In3 P2 Sb1 in I4/mmm was studied in MACE-MPA-0 (machine-learned potential), where its formation energy equals 0.1 eV atom⁻¹.
Within LAK, As2 W1 in Cmc2₁ (remark: doubtful: it includes the strain energy of another functional's geometry) is found to have a formation energy of 0.1 eV atom⁻¹.
Within DFT (PBEsol), K1 La1 O6 Ta2 in Fm3̄m is found to have a density of states within about 0.2 eV of the Fermi energy of 0.286 states/eV per atom.
SiTe2 in I4/mcm was studied in r²SCAN+D3(BJ), where its atomic volume equals 37 Å^3/atom.
Al1 Co8 in I4/mmm (nonmagnetic calculation) was studied in DFT (r2SCAN), where its atomic volume equals 10 Å^3/atom.
Within DFT (PBEsol), Fe1 Ir2 Nb1 in P4/mmm is found to have a bulk modulus B of 290 GPa.
Within MACE-MPA-0 (machine-learned potential), Pd3 Sc4 Zn1 in P4/mmm is found to have an atomic volume of 18 Å^3/atom.
Bi1 Zr1 in P2₁3 was studied in mBEEF, where its formation energy equals -0.5 eV atom⁻¹.
Within DFT (PBEsol), TiRu2Ni in P4/mmm (remark: without LO-TO splitting) is found to have a top zone-centre optical mode of 267 cm^-1.
Bi1 Sc4 Se3 in Pmmm was studied in hybrid DFT (HSE06) (remark: doubtful: it includes the strain energy of another functional's geometry), where its relative energy vs. I4/mmm ordering equals -11.32 meV per atom.
O2 Si1 in C2/m was studied in hybrid DFT (HSE06), where its calculated VBM–CBM gap equals 8.1 eV. Experimentally, O2 Si1 (phase not stated) has a band gap of 9.0 eV (300 K).
Within hybrid DFT (HSE06), Li8 O8 Pb1 Sn1 in Amm2 (at the lattice parameters of Li₈SnGeO₈) is found to have a CBM effective mass of 0.60 m0.
Within DFT (r2SCAN), FeCo3Ge in Cmcm (at 6 GPa) is found to have a maximum distance from Ge to its first-shell neighbors of 2.440 Å and a volumetric change of -2.891 %.
Within hybrid DFT (HSE06), CsNaZn2P2 in P4mm is found to have a formation energy of -0.4 eV atom⁻¹.
Within DFT (r2SCAN), LaScO2Se in Cmcm is found to have a formation energy of -3.3 eV atom⁻¹.
In1 Sb2 Zn2 in P3̄m1 was studied in r²SCAN+SOC, where its density of states within about 0.2 eV of the Fermi energy equals 0.319 states/eV per atom.
Mn4N in Pm-3m (-0.8% uniaxial strain along [111]) was studied in MACE-MPA-0 (machine-learned potential), where its atomic volume equals 10 Å^3/atom. Experiment gives unstrained Mn4N (Pm-3m) a volume of 11.57 Å³/atom (diffraction).
Ga5 Hf3 in Pmmm was studied in SevenNet-l3i5 (machine-learned potential), where its atomic volume equals 18 Å^3/atom.
Sb4 Se3 in R3̄m (biaxially strained by +1.5% in the (0001) plane) was studied in HSE06+D3(BJ), where its strain energy per atom equals 3.324 meV per atom and its ⟨σ_∥⟩ (tension positive) equals 1.376 GPa.
Within DFT (PBEsol), Li1 Na1 Te2 Zn1 in P3m1 is found to have a Debye temperature from elastic constants of 200.5 K.
Ag1 Ga1 Te2 in Amm2 was studied in hybrid DFT (HSE06), where its calculated VBM–CBM gap equals 0.0 eV. Experimentally, Ag1 Ga1 Te2 (chalcopyrite, I-42d) has a band gap of 1.32 eV (direct).
Within r²SCAN+D3(BJ), Au2 Ge1 Se3 in Cmc2₁ (biaxially strained by +0.75% in the (100) plane) is found to have a reciprocal of the direction-averaged inverse hole effective mass of 0.747 m0, a strain energy per atom of 0.375 meV per atom and a ⟨σ_∥⟩ (tension positive) of 0.327 GPa.
Co1 Se2 in C2/m (pressure: 6 GPa) was studied in HISS, where its calculated VBM–CBM gap equals 0.0 eV. In experiments on Co1 Se2 (phase not stated) at ambient pressure, the band gap is 0 eV (a metal, no gap).
Within PET-OMAD-S (machine-learned potential), As1 Ga2 In2 Sb3 in P4mm is found to have a formation energy of 0.1 eV atom⁻¹.